Computed values

KLiO [F$\bar{4}$3m, #216]; rSCAN; mean atomic volume: 16.2 Å3/atom
In3AlPN3 [P3m1]; DFT-r2SCAN; mean atomic volume: 16.6 Å3/atom
In$_{4}$PAs$_{2}$Sb [I$\bar{4}$, #82]; PET-OMAD-S (machine-learned potential); mean atomic volume: 29.0 Å3/atom
Cd$_{5}$S$_{3}$Te$_{2}$ [I$\bar{4}$m2, #119], under uniaxial strain of -2.25% in the [001] direction; DFT-r2SCAN; mean atomic volume: 28.9 Å3/atom
TiZnGa [P$\bar{6}$m2, #187]; MS2; mean atomic volume: 14.9 Å3/atom
Zr2PdAuCu2In2 [P-4m2]; AM05; mean atomic volume: 17.1 Å3/atom
Sc2InAlN4 [R3m], +1.5% biaxial strain in the (0001) plane; PET-OMAD-S (machine-learned potential); mean atomic volume: 11.0 Å3/atom
MgAl$_{2}$Se$_{4}$ [I$\bar{4}$2m, #121], -1.5% (001) biaxial strain; r²SCAN+D3(BJ); mean atomic volume: 24.4 Å3/atom
LaCoH$_{6}$ [R$\bar{3}$m, #166]; DFT (LDA); mean atomic volume: 7.8 Å3/atom
NiAu [P4/nmm, #129], 4 GPa; DFT-r2SCAN; mean atomic volume: 13.8 Å3/atom
Cu$_{2}$Au$_{2}$SnPbO$_{4}$ [C2, #5]; HISS+SOC; mean atomic volume: 16.1 Å3/atom
MgZnSe$_{2}$ [Cm, #8]; DFT-r2SCAN; mean atomic volume: 24.5 Å3/atom
Na$_{3}$Ca$_{3}$AsSb$_{2}$ [P$\bar{6}$2m, #189]; SCAN+rVV10 (remark: doubtful: the cell isn't fully relaxed); mean atomic volume: 27.1 Å3/atom
AgCu4In [F-43m]; DFT-PBEsol; mean atomic volume: 13.8 Å3/atom
PdGeS4 [P2/m], at 2 GPa; r²SCAN+rVV10; mean atomic volume: 18.7 Å3/atom
FrK3Br4 [Cmmm]; DFT-PBEsol; mean atomic volume: 38.9 Å3/atom
KMgVO$_{4}$ [Cmcm, #63]; DFT-r2SCAN; mean atomic volume: 13.3 Å3/atom
VPdPt$_{2}$ [P4/mmm, #123]; DFT-r2SCAN; mean atomic volume: 14.7 Å3/atom
CdSe [I4/m, #87]; CAM-B3LYP; mean atomic volume: 34.6 Å3/atom; vs experiment: CdSe (P63mc): volume 28.05 Å³/atom (diffraction)
TaRuBi [F-43m]; SCAN+rVV10; mean atomic volume: 20.0 Å3/atom
BaCaNb2B8 [Immm]; r²SCAN+SOC; mean atomic volume: 11.3 Å3/atom
Cs2PoBrCl5 [I4mm]; DFT-PBEsol; mean atomic volume: 33.2 Å3/atom
B2 CuPd [Pm$\bar{3}$m, #221]; PET-OMAD-S (machine-learned potential); mean atomic volume: 13.0 Å3/atom; vs experiment: volume 13.34 Å³/atom (diffraction)
Mg$_{3}$ZnO$_{4}$ [Pm$\bar{3}$m, #221], under uniaxial strain of -3% in the [111] direction; MACE-MPA-0 (machine-learned potential); mean atomic volume: 9.6 Å3/atom
Pd10ZnHg [C2/m]; DFT-PBEsol; mean atomic volume: 14.8 Å3/atom
Ga$_{2}$Al$_{2}$N$_{3}$P [P3m1, #156], under uniaxial strain of +2.4% in the [1$\bar{1}$00] direction; DFT-r2SCAN; mean atomic volume: 13.0 Å3/atom
AgPd [I4$_{1}$/amd, #141]; DFT-PBEsol; mean atomic volume: 15.5 Å3/atom
CaFeRuGe$_{2}$ [I$\bar{4}$m2, #119]; PET-OMat-S (machine-learned potential); mean atomic volume: 17.7 Å3/atom
3R-WS2 [R3m]; rVV10; mean atomic volume: 18.6 Å3/atom; vs experiment: volume 17.74 Å³/atom (diffraction)
Ti$_{5}$W$_{3}$ [P4/mmm, #123]; DFT-HSE06; mean atomic volume: 16.5 Å3/atom
LiCo$_{2}$Ge [Fm$\bar{3}$m, #225]; AM05; mean atomic volume: 10.5 Å3/atom; vs experiment: volume 11.41 Å³/atom (diffraction)
RbAgC$_{2}$ [P4/mmm, #123]; r²SCAN+D3(BJ); mean atomic volume: 26.1 Å3/atom